Simulation summary

Compound  Symmetry  Case  Method  Remark  Result  measured
zinc germanium nitride (ZnGeN2)  P21/c  -  PET-OMat-S (machine-learned potential)  -  volume 12 Å³/atom  ZnGeN2 (Pna21): volume 11.40 Å³/atom (diffraction)
niobium tetrabromide (NbBr4)  C2/m  -  vdW-DF-cx  -  energy of formation -1.5 eV/atom  -
B2 C1 Se1  R3m  nanosheet, 2 monolayers  rev-vdW-DF2  -  mean electron mass 1.06 m_e  -
ordered AlP0.5As0.5  R3m  (11-20) facet, thickness t = 9.9 Å  LDA  -  theoretical smallest direct gap 1.215 eV  -
Al2 Ti1  Cmmm  -  EAM (force field)  -  volume 17 Å³/atom  volume 16.09 Å³/atom (diffraction)
ordered Sn0.125Ge0.625Si0.25  P3m1  Sb_{Sn}, site fraction 1/4  PBE  -  substitution energy 0.4 eV  -
Al3 Ga1 In2 P6  Cm  -  PBEsol  -  hole mass (harmonic mean over directions) 0.257 m_e; shear modulus (Hill average) 41.38 GPa; Young's modulus (Hill average) 105.7 GPa; highest zone-centre vibration of the computed cell 419.8 cm⁻¹; energy of mixing from GaAlP2 and InAlP2 in the R3m structure -1.987 meV/atom; Poisson's ratio (Hill average) 0.278  -
silver (Ag)  -  -  revTPSS  -  theoretical band gap 0.0 eV  band gap 0 eV (a metal, no gap)
Mo1 Ta1 W14  I-42m  -  r2SCAN  -  density 18.15 g/cm³; mean distance to the nearest neighbour 2.596 Å; lattice constant a 7.175 Å; lattice constant c 10.13 Å; mean distance from Mo to its 14 nearest neighbours 2.940 Å; mean distance from Ta to its 14 nearest neighbours 2.954 Å  -
ordered Zn0.25Cd0.75Se  P-43m  -  PBEsol  -  energy of formation -0.5 eV/atom  -
ordered Sc0.75In0.25N  Cmmm  C_{N} (next to 2 In and 4 Sc), site fraction 1/16  LDA  -  substitution energy 4.2 eV  -
rhombohedral Sb  R-3m  (11-20) surface, 17.5 Å film  LDA  doubtful: it includes the strain energy of another functional's geometry  surface energy 0.6 J/m2  -
Fe1 Mn1  Pm-3m  -  PBEsol  -  lattice constant a 2.773 Å  -
C1 Hf1 N1 Zr1  Pmn21  (100) facet, thickness t = 9.7 Å  PBE  -  theoretical band gap 0.0 eV  -
C3 N1 Nb2 Ti2  I4/mmm  -  PBE  -  density of states within about 0.4 eV of the Fermi level 0.332 states/eV per atom  -
potassium yttrium tetrafluoride (KYF4)  -  film, in (11-20) orientation,, about 8 Å thick, orientation given in the ordered crystal's axes, with sodium in place of the outermost potassium  r2SCAN  -  ionization energy 8.3 eV  -
MoSn2  P6222  -  PBEsol  -  theoretical smallest direct gap 0.327 eV  -
ordered CaCl1.5Br0.5  P-6m2  (11-20) facet, thickness t = 4.7 Å  PBE0@PBE  -  electron affinity 1.3 eV  -
Ba2 Ca15 Sr1  C2/m  -  MACE-MPA-0 (machine-learned potential)  -  volume 45 Å³/atom  -
ScVGe4  F222  (110) surface, 8.8 Å film  LDA  -  work function 4.1 eV  -
tetragonal zirconia  -  (100) facet, thickness t = 14.3 Å  r2SCAN  -  ionization energy 6.0 eV  -
Al1 Cr1 Mo1  I4mm  (110) facet, thickness t = 8.8 Å  r2SCAN  doubtful  density of states within about 0.2 eV of the Fermi level 0.644 states/eV per atom  -
beta-gallium oxide  C2/m  (100) facet, thickness t = 17.9 Å  LDA  doubtful: it includes the strain energy of another functional's geometry  surface energy 0.9 J/m2  -
TiGeO4  Cmmm  (100) surface, 9.6 Å film  PBEsol  -  mean distance to the nearest neighbour 1.860 Å; distance between the film's outermost nuclei 8.797 Å; shortest distance between two atoms 1.809 Å  -